Computed values

| Formula | Symmetry | Case | experiment | Theory | Volume [Å³ per atom] |
|---|---|---|---|---|---|
| BiAg₂In | Pm | at 8 GPa | - | HSE06 | 20.9 |
| B₇NP₆ | R3 | - | - | PBEsol | 10.6 |
| Bi₂EuNa₃S₆ | C2/m | - | - | MACE-MPA-0 (machine-learned potential) | 24.6 |
| ZnEu | P4/mmm | - | ZnEu (Pm-3m): volume 27.61 Å³/atom (diffraction) | PBEsol | 24.3 |